r2SCAN run on BiScS3 (space group Pnma) (remark: without LO-TO splitting) finished: highest optical phonon frequency at Γ = 355 1/cm
r2SCAN+D4 run on monoclinic AlGa₂Te₃ (space group C2/m, no. 12) (remark: without LO-TO splitting) finished: highest optical phonon frequency at Γ = 380 1/cm
r2SCANh run on monoclinic W₂Sr₃O₉ (space group C2/c, no. 15) (remark: without LO-TO splitting) finished: highest optical phonon frequency at Γ = 914 1/cm
r2SCAN0 run on MgAl6O10 (space group Cm) (remark: without LO-TO splitting) finished: highest optical phonon frequency at Γ = 951 1/cm
r2SCANh run on tetragonal TiCa₂O₄ (space group P4₁22, no. 91) (remark: without LO-TO splitting) finished: highest optical phonon frequency at Γ = 692 1/cm
r2SCAN run on wurtzite-stannite MgCu₂SiSe₄ (remark: without LO-TO splitting) finished: highest optical phonon frequency at Γ = 415 1/cm
r2SCANh run on monoclinic Tm₂Te₄O₁₁ (space group C2/c, no. 15) (remark: without LO-TO splitting) finished: highest optical phonon frequency at Γ = 812 1/cm
r2SCANh run on monoclinic BiLaCaSrO₆ (space group P2₁, no. 4) (remark: without LO-TO splitting) finished: highest optical phonon frequency at Γ = 634 1/cm
r2SCAN+rVV10 run on defect chalcopyrite cadmium indium selenide (remark: without LO-TO splitting) finished: highest optical phonon frequency at Γ = 220 1/cm
PBE0 run on HfO2 (space group Pca21) (remark: without LO-TO splitting) finished: highest optical phonon frequency at Γ = 746 1/cm [measured: HfO2 (P21/c): highest zone-centre phonon = 773 cm⁻¹ (Raman scattering)]
HSE06 run on CaNbO4 (space group P21/c) (remark: without LO-TO splitting) finished: highest optical phonon frequency at Γ = 956 1/cm
HSE06+D3 run on CdI2-type silicon disulfide (remark: without LO-TO splitting) finished: highest optical phonon frequency at Γ = 600 1/cm [measured: SiS2 (bulk chain structure of edge-sharing tetrahedra, Ibam): highest zone-centre phonon = 630 cm⁻¹ (Raman)]